Computed values

Formula  Symmetry  Case  measured  Method  Result
cubic RbRe₂O₆  No. 227  -  -  PET-OMat-S (machine-learned potential)  Hill shear modulus 76.06 GPa; aggregate Young's modulus Y (VRH) 189.0 GPa; single-crystal elastic constant C11 202.5 GPa; single-crystal elastic constant C12 82.31 GPa; single-crystal elastic constant C44 89.06 GPa; VRH Poisson's ratio 0.243
zinc-blende ZnSe  -  -  shear modulus 28.9 GPa (polycrystal, ultrasonic pulse-echo overlap), Young's modulus 70 GPa (polycrystal, CVD), C11 89.5 GPa (zinc blende), C44 39.2 GPa (zinc blende)  vdW-DF-C09  Hill shear modulus 21.05 GPa; aggregate Young's modulus Y (VRH) 57.17 GPa; single-crystal elastic constant C11 84.49 GPa; single-crystal elastic constant C44 29.00 GPa
hexagonal Ni₄PtGe  No. 187  -  -  MACE-MPA-0 (machine-learned potential)  Hill shear modulus 33.02 GPa; aggregate Young's modulus Y (VRH) 93.63 GPa; single-crystal elastic constant C11 269.1 GPa; single-crystal elastic constant C12 213.2 GPa; single-crystal elastic constant C13 104.9 GPa; single-crystal elastic constant C33 326.2 GPa
rhombohedral Cd₂HfGeO₆  No. 146  -  -  PET-MAD-S 1.6 (machine-learned potential)  Hill shear modulus 55.07 GPa; aggregate Young's modulus Y (VRH) 148.3 GPa; single-crystal elastic constant C11 301.2 GPa; single-crystal elastic constant C12 157.3 GPa; single-crystal elastic constant C13 98.74 GPa; single-crystal elastic constant C33 197.1 GPa
rutile stannic oxide  No. 136  -  shear modulus 101.8 GPa (rutile), Young's modulus 263 GPa (298 K), C11 261.7 GPa (single crystal), C12 177.2 GPa (cassiterite (rutile structure), 298 K), C13 155.5 GPa (cassiterite (rutile structure), 298 K)  PBE  Hill shear modulus 84.00 GPa; aggregate Young's modulus Y (VRH) 216.6 GPa; single-crystal elastic constant C11 208.8 GPa; single-crystal elastic constant C12 139.9 GPa; single-crystal elastic constant C13 127.3 GPa
wurtzite zinc(II) oxide  -  -  shear modulus 44.2 GPa (zincite, polycrystal, 298 K, 99% dense, ultrasonic interferometry), Young's modulus 123 GPa (298 K, isotropic average from single-crystal elastic constants), C11 209.6 GPa (wurtzite), C12 121.1 GPa (single crystal), C13 105.1 GPa (single crystal, 300 K), C33 211 GPa  PET-MAD-S 1.6 (machine-learned potential)  Hill shear modulus 41.11 GPa; aggregate Young's modulus Y (VRH) 112.9 GPa; single-crystal elastic constant C11 206.8 GPa; single-crystal elastic constant C12 129.0 GPa; single-crystal elastic constant C13 111.0 GPa; single-crystal elastic constant C33 219.3 GPa
rhombohedral PbSnSTe  No. 160  -  -  PET-OMAD-S (machine-learned potential)  Hill shear modulus 22.89 GPa; aggregate Young's modulus Y (VRH) 58.98 GPa; single-crystal elastic constant C11 75.54 GPa; single-crystal elastic constant C12 27.03 GPa; single-crystal elastic constant C13 38.24 GPa; single-crystal elastic constant C33 60.54 GPa
Heusler Co2FeSn  Fm-3m  -  -  PET-OMat-S (machine-learned potential)  Hill shear modulus 45.54 GPa; aggregate Young's modulus Y (VRH) 124.4 GPa; single-crystal elastic constant C11 181.4 GPa; single-crystal elastic constant C12 141.6 GPa; single-crystal elastic constant C44 78.48 GPa; VRH Poisson's ratio 0.366
tetragonal Sr₂ZrTiO₆  No. 124  -  -  rigid-ion Morse (force field)  Hill shear modulus 94.78 GPa; aggregate Young's modulus Y (VRH) 237.9 GPa; highest Gamma-point phonon wavenumber of the calculated cell 955.4 cm⁻¹; relative energy E_rel (reference: I4/m ordering) 9.115 meV/atom; VRH Poisson's ratio 0.255; vL (polycrystal) 7.458 km s⁻¹
orthorhombic Zr₃ScN  No. 63  -  -  PET-OMat-S (machine-learned potential)  Hill shear modulus 52.08 GPa; aggregate Young's modulus Y (VRH) 132.9 GPa; VRH Poisson's ratio 0.276; vL (polycrystal) 5.424 km s⁻¹; S-wave velocity of the polycrystalline material 3.018 km s⁻¹; Debye temperature from elastic wave velocities 372.9 K
TiO2  Fm-3m  on the lattice of ZrO2  unstrained TiO2 (phase not stated): shear modulus 113.54 GPa (single crystal, 298 K); unstrained TiO2 (rutile, P42/mnm): Young's modulus 290 GPa  PBEsol  Hill shear modulus 56.35 GPa; aggregate Young's modulus Y (VRH) 148.0 GPa; single-crystal elastic constant C11 401.1 GPa; single-crystal elastic constant C12 -2.49 GPa; single-crystal elastic constant C44 14.61 GPa
monoclinic SnGe₂SiO₈  No. 10  -  -  MACE-MPA-0 (machine-learned potential)  Hill shear modulus 124.4 GPa; aggregate Young's modulus Y (VRH) 312.1 GPa; VRH Poisson's ratio 0.255; vL (polycrystal) 8.059 km s⁻¹; S-wave velocity of the polycrystalline material 4.623 km s⁻¹; Debye temperature from elastic wave velocities 710.0 K
rhombohedral BiSbSe₂Te  No. 160  -  -  r2SCAN+D3(BJ)  Hill shear modulus 21.07 GPa; aggregate Young's modulus Y (VRH) 52.34 GPa; single-crystal elastic constant C11 85.16 GPa; single-crystal elastic constant C12 22.48 GPa; single-crystal elastic constant C13 19.52 GPa
orthorhombic Pt₃Cd₃In₂  No. 25  -  -  PET-OMAD-S (machine-learned potential)  Hill shear modulus 27.05 GPa; aggregate Young's modulus Y (VRH) 75.48 GPa
tetragonal Hf₂SiGeO₈  No. 82  -  -  MACE-MPA-0+D3(BJ) (machine-learned potential)  Hill shear modulus 101.8 GPa; aggregate Young's modulus Y (VRH) 266.6 GPa; single-crystal elastic constant C11 422.4 GPa; single-crystal elastic constant C12 172.8 GPa; single-crystal elastic constant C13 146.9 GPa; single-crystal elastic constant C33 340.5 GPa
2H-CuAlO2  P63/mmc  -  -  PBEsol  Hill shear modulus 82.24 GPa; aggregate Young's modulus Y (VRH) 214.4 GPa; single-crystal elastic constant C11 301.1 GPa; single-crystal elastic constant C12 76.93 GPa; single-crystal elastic constant C13 94.33 GPa
tetragonal MgZn₄O₅  No. 119  -  -  MACE-MPA-0 (machine-learned potential)  Hill shear modulus 43.05 GPa; aggregate Young's modulus Y (VRH) 116.0 GPa; single-crystal elastic constant C11 204.1 GPa; single-crystal elastic constant C12 68.00 GPa; single-crystal elastic constant C13 111.8 GPa; single-crystal elastic constant C33 151.5 GPa
orthorhombic MnFe₂Ir₄Ni₅  No. 47  -  -  PET-OMat-S (machine-learned potential)  Hill shear modulus 109.1 GPa; aggregate Young's modulus Y (VRH) 273.0 GPa; VRH Poisson's ratio 0.251; vL (polycrystal) 4.896 km s⁻¹; S-wave velocity of the polycrystalline material 2.823 km s⁻¹; Debye temperature from elastic wave velocities 403.0 K
GeSiS2Se2  P1  P1 order with 58% unlike pairs  -  PET-OMAD-S (machine-learned potential)  Hill shear modulus 14.50 GPa; aggregate Young's modulus Y (VRH) 35.56 GPa; highest Gamma-point phonon wavenumber of the calculated cell 522.6 cm⁻¹; E − E(C2 order, 67% unlike pairs) 0.294 meV/atom; VRH Poisson's ratio 0.226; vL (polycrystal) 3.345 km s⁻¹
Mg2Pb  Fm-3m  -  shear modulus 28.4 GPa (Voigt average from measured stiffnesses), Young's modulus 68.2 GPa, C11 71.7 GPa, C12 22.1 GPa, C44 30.9 GPa, Poisson's ratio 0.21  AM05  Hill shear modulus 19.96 GPa; aggregate Young's modulus Y (VRH) 50.63 GPa; single-crystal elastic constant C11 59.46 GPa; single-crystal elastic constant C12 24.95 GPa; single-crystal elastic constant C44 21.99 GPa; VRH Poisson's ratio 0.269
monoclinic Ta₃Se₄  No. 12  -  -  PET-OMat-S (machine-learned potential)  Hill shear modulus 52.29 GPa; aggregate Young's modulus Y (VRH) 133.6 GPa
CdSiN2  P3m1  -  -  SevenNet-l3i5 (machine-learned potential)  Hill shear modulus 55.73 GPa; aggregate Young's modulus Y (VRH) 147.4 GPa; single-crystal elastic constant C11 198.6 GPa; single-crystal elastic constant C12 89.98 GPa; single-crystal elastic constant C13 93.57 GPa; single-crystal elastic constant C33 320.0 GPa
IrSbTe  Pca21  -  -  PET-OMat-S+D3(BJ) (machine-learned potential)  Hill shear modulus 83.85 GPa; aggregate Young's modulus Y (VRH) 209.3 GPa
trigonal Mg₃CdZn₂S₆  No. 156  -  -  PET-OMat-S (machine-learned potential)  Hill shear modulus 22.08 GPa; aggregate Young's modulus Y (VRH) 58.77 GPa; single-crystal elastic constant C11 88.71 GPa; single-crystal elastic constant C12 45.43 GPa; single-crystal elastic constant C13 37.30 GPa; single-crystal elastic constant C33 103.2 GPa
zinc-blende tin carbide  No. 216  -  -  PET-OMat-S (machine-learned potential)  Hill shear modulus 87.62 GPa; aggregate Young's modulus Y (VRH) 211.0 GPa; single-crystal elastic constant C11 198.2 GPa; single-crystal elastic constant C12 78.98 GPa; single-crystal elastic constant C44 113.4 GPa; VRH Poisson's ratio 0.204
BAs  P-6m2  -  BAs (cubic, F-43m): Young's modulus 388 GPa (single crystal); BAs (zincblende, F-43m): shear modulus 128 GPa (single crystal, averaged)  GFN1-xTB (tight binding)  Hill shear modulus 36.60 GPa; aggregate Young's modulus Y (VRH) 94.18 GPa; single-crystal elastic constant C11 395.8 GPa; single-crystal elastic constant C12 154.4 GPa; single-crystal elastic constant C13 0.55 GPa
tetragonal In₂PSb  No. 115  -  -  r2SCAN  Hill shear modulus 26.60 GPa; aggregate Young's modulus Y (VRH) 68.43 GPa; single-crystal elastic constant C11 95.83 GPa; single-crystal elastic constant C12 23.58 GPa; single-crystal elastic constant C13 40.99 GPa; single-crystal elastic constant C33 77.66 GPa
ε-gallium(II) telluride  No. 187  -  -  rev-vdW-DF2  Hill shear modulus 15.41 GPa; aggregate Young's modulus Y (VRH) 38.29 GPa; single-crystal elastic constant C11 67.88 GPa; single-crystal elastic constant C12 20.16 GPa; single-crystal elastic constant C13 9.99 GPa
rhombohedral LaBi₂TiO₆  No. 146  -  -  PET-OMat-S (machine-learned potential)  Hill shear modulus 25.56 GPa; aggregate Young's modulus Y (VRH) 69.92 GPa; single-crystal elastic constant C11 149.4 GPa; single-crystal elastic constant C12 93.44 GPa; single-crystal elastic constant C13 65.23 GPa; single-crystal elastic constant C33 91.34 GPa
monoclinic Hf₃ZrN₄  No. 15  -  -  PET-OMAD-S (machine-learned potential)  Hill shear modulus 149.0 GPa; aggregate Young's modulus Y (VRH) 375.2 GPa; highest Gamma-point phonon wavenumber of the calculated cell 562.7 cm⁻¹; E − E(C2/m order, 42% unlike pairs) 0.251 meV/atom; VRH Poisson's ratio 0.259; vL (polycrystal) 6.089 km s⁻¹
orthorhombic MgHg₂Se₃  No. 71  -  -  PET-OMAD-S (machine-learned potential)  Hill shear modulus 20.34 GPa; aggregate Young's modulus Y (VRH) 55.19 GPa
monoclinic SnGe₂O₆  No. 5  -  -  MACE-MPA-0 (machine-learned potential)  Hill shear modulus 16.75 GPa; aggregate Young's modulus Y (VRH) 41.41 GPa; VRH Poisson's ratio 0.236; vL (polycrystal) 3.385 km s⁻¹; S-wave velocity of the polycrystalline material 1.990 km s⁻¹; Debye temperature from elastic wave velocities 262.3 K